crystal & symmetry & case & method & remark & result & measured \\
\hline
Ag$_2$Cu$_2$OS & No. 35 & ε_[100] = -2%, uniaxial & GGA-PBE & - & longest distance from S to its first shell of neighbours 2.360 Å; mean transverse strain 0.827 % & - \\
LiBe2SiGe & P4/nmm & -1.5% biaxial strain in the (001) plane, other dimensions held & MACE-MPA-0 (machine-learned potential) & - & energy relative to the unstrained cell 3.235 meV/atom; mean in-plane stress, positive in tension -2.515 GPa & - \\
Ga3AlO6 & Cm & -0.8% biaxial strain in the (100) plane & HSE06@PBE & - & calculated smallest direct gap 4.340 eV & Al0.5Ga1.5O3 (alloy, monoclinic beta, C2/m): band gap = 5.15 eV (film, XPS energy loss onset) \\
Pb$_5$SSe$_2$Te$_2$ & No. 160 & - & GGA-PBEsol & - & volume 29.7 Å³ per atom & - \\
ordered Si$_{0.5}$Ge$_{0.25}$Sn$_{0.25}$ & No. 25 & ε_[001] = +3%, uniaxial & PBE0 & - & calculated smallest direct gap 1.597 eV & - \\
β-quartz O$_2$Si & - & - & r2SCAN meta-GGA & - & energy relative to the P3221 structure 13.16 meV/atom & - \\
O$_6$Sn$_2$TiZr & No. 25 & - & GGA-PBE & - & lowest optical phonon at the zone centre (negative if imaginary) -45.67 cm⁻¹; mean electronic relative permittivity 6.248; long-wavelength refractive index (mean over directions) 2.500 & - \\
Sr2HfTiO6 & Pmm2 & +3% biaxial strain in the (010) plane & GGA-PBEsol & doubtful & electron effective mass 1.30 electron masses & - \\
CoRu$_5$ & No. 164 & biaxially strained by +3% in the (0001) plane & GGA-PBE & - & volume 13.9 Å³ per atom & - \\
β-Ge$_3$N$_4$ & No. 176 & biaxially strained by -1% in the (0001) plane & PET-OMAD-S (machine-learned potential) & - & volume 12.2 Å³ per atom & - \\
ordered Ta$_{0.5}$Nb$_{0.5}$C & No. 123 & - & WC & - & formation energy -0.70 eV per atom & - \\
body-centered cubic Ti & - & - & GGA-PBEsol & - & density 4.831 g/cm³; mean distance to the nearest neighbour 2.775 Å; lattice constant a 3.205 Å; shortest distance from Ti to another atom 2.775 Å & density = 4.35 g/cm³ (β, bcc, high-temperature phase), a = 3.32 Å (bcc) \\
Zr2TiSnS8 & C2/m & C2/m order with 67% unlike pairs & PET-OMat-S+D3(BJ) (machine-learned potential) & - & volume 21.9 Å³ per atom & - \\
CMg$_2$Na$_4$S$_2$ & No. 123 & - & GGA-PBE & - & volume 20.7 Å³ per atom & - \\
MnO$_6$Sr$_2$Ti & No. 225 & - & r2SCAN meta-GGA & - & largest spin moment on one atom 2.686 μB & - \\
FeMn$_3$Ni$_4$ & No. 123 & - & PET-OMat-S (machine-learned potential) & without LO-TO splitting & highest zone-center phonon 256 cm⁻¹ & - \\
CdZnSn2O6 & R3 & +0.75% uniaxial strain along [0001] & GGA-PBEsol & - & electron effective mass 0.18 electron masses & - \\
AgO & No. 131 & biaxially strained by -0.75% in the (001) plane & GGA-PBEsol & - & lattice constant a 3.202 Å; lattice constant c 5.521 Å; density 7.266 g/cm³; mean distance to the nearest neighbour 2.114 Å; shortest distance from Ag to its first shell of neighbours 2.114 Å; longest distance from Ag to its first shell of neighbours 2.114 Å & unstrained AgO (P21/c): density = 7.44 g/cm³ (293 K) \\
ε-NTa & No. 189 & ε_[0001] = -0.8%, uniaxial & GGA-PBEsol & - & volume 11.2 Å³ per atom & unstrained NTa (P-62m): volume = 11.34 Å³/atom (diffraction) \\
SeSn & - & two-dimensional (2D) nanosheet & HSE03 & doubtful: the k-points may have missed a band edge, or a crossing of bands & electron affinity 3.24 eV & - \\
O$_2$Sn & No. 154 & external pressure of 8 GPa & GGA-PBEsol & - & calculated smallest direct gap 0.914 eV & O2Sn (rutile, P42/mnm) at ambient pressure: band gap = 3.5 eV \\
CaNi$_2$Si$_2$ & No. 139 & external pressure of 6 GPa & r2SCAN meta-GGA & - & density of states within about 0.2 eV of the Fermi level 0.533 states/eV per atom & - \\
InSe & No. 140 & - & MACE-MPA-0 (machine-learned potential) & - & lowest optical phonon at the zone centre (negative if imaginary) -32.35 cm⁻¹ & - \\
InGa3Te2Se2 & P3m1 & +2% biaxial strain in the (0001) plane, other dimensions held & PBE+D3(BJ) & - & energy relative to the unstrained cell 5.817 meV/atom; mean in-plane stress, positive in tension 1.687 GPa & - \\
GaBAsSb & P3m1 & - & DFT-LDA & without LO-TO splitting & highest zone-center phonon 722 cm⁻¹ & - \\
ordered Ge$_{2.5}$Si$_{0.5}$N$_4$ & No. 82 & biaxially strained by +1.2% in the (001) plane & PET-MAD-S 1.6 (machine-learned potential) & - & energy relative to the unstrained cell 2.885 meV/atom; mean in-plane stress, positive in tension 3.500 GPa & - \\
In2AlN3 & Cmc21 & +1.5% biaxial strain in the (100) plane & HSE06@PBE & - & calculated smallest direct gap 1.532 eV & - \\
BiF3 & Fm-3m & started as Fm-3m & GGA-PBEsol & - & volume 11.5 Å³ per atom & volume = 12.09 Å³/atom (295 K, diffraction) \\
PtRh & No. 166 & biaxially strained by -4.5% in the (10$\bar{1}$0) plane & LDA (VWN) & - & density of states within about 0.2 eV of the Fermi level 1.446 states/eV per atom; mean Fermi velocity 4.613 10⁵ m/s & - \\
CdSe$_6$SiW$_6$ & No. 174 & - & LAK & doubtful: it includes the strain energy of another functional's geometry & formation energy 0.05 eV per atom & - \\
KLaO$_6$Zr$_2$ & No. 25 & - & revPBE & doubtful: it includes the strain energy of another functional's geometry & formation energy -3.04 eV per atom & - \\
AlGaInSb$_3$ & No. 156 & -3.6% (0001) biaxial strain, out-of-plane dimension fixed & PET-OMat-S+D3(BJ) (machine-learned potential) & - & energy relative to the unstrained cell 30.99 meV/atom; mean in-plane stress, positive in tension -4.797 GPa & - \\